Ba2TaSnO6 (R-3m), 2 + 2 superlattice; MACE-MPA-0 (machine-learned potential); atomic volume 15 A^3/atom
AgPt (Pmmn), 4/4 superlattice; EAM (force field); atomic volume 16 A^3/atom
SrNaIn2 (Fm-3m); r²SCAN; atomic volume 30 A^3/atom
TaNbCN (Pmm2), 2/2 superlattice; PBEsol; atomic volume 11 A^3/atom
RbLiSe (P4/nmm); PBEsol; atomic volume 26 A^3/atom
hexagonal LaCl3 (P63/m); PBEsol; atomic volume 26 A^3/atom
Pb2Sn2S2TeSe (Pmm2), 1/1 superlattice; PBE; atomic volume 30 A^3/atom
Na2BiSbS3Se (Pmm2), 2/2 superlattice; PBE; atomic volume 24 A^3/atom
ZnHgHf2O6 (R-3), 2 + 2 superlattice; MACE-MPA-0 (machine-learned potential); atomic volume 13 A^3/atom
Hf2PtAl (Pmmm); MACE-MPA-0 (machine-learned potential); atomic volume 18 A^3/atom
Pt (Fm-3m); PBE; atomic volume 16 A^3/atom; vs experimental value: volume 15.08 Å³/atom (diffraction)
Cd2MnNiS4 (P3m1), 1/1 superlattice; PBE; atomic volume 22 A^3/atom
BaSrCd4As4 (P-3m1), 2/2 superlattice; r²SCAN; atomic volume 27 A^3/atom
Ge4S2TeSe (Pm), 2/2 superlattice; rVV10; atomic volume 25 A^3/atom
CsK3Hg4Sb4 (P2/m); PET-MAD-S 1.6+D3(BJ) (machine-learned potential); atomic volume 35 A^3/atom
Al2LaSbO6 (P4/mmm), 1 + 1 superlattice; MACE-MPA-0 (machine-learned potential); atomic volume 11 A^3/atom
LiSc (P4/mmm), 3/3 superlattice; r²SCAN; atomic volume 23 A^3/atom
LaHO2 (P21/m); PBE; atomic volume 14 A^3/atom
TcNi (P4/mmm), 1/1 superlattice; r²SCAN; atomic volume 12 A^3/atom
Mg3Sb2P4 (P-43m); rVV10; atomic volume 26 A^3/atom
In2GaAlAs4 (Pmm2); PBE; atomic volume 26 A^3/atom
ZnMnS2 (P3m1); PBE; atomic volume 21 A^3/atom
SiGe (I-4m2), 3 + 3 superlattice; GFN1-xTB (tight binding); atomic volume 23 A^3/atom
Y2Ir2MgAl (Pmma), 1/1 superlattice; PBE; atomic volume 19 A^3/atom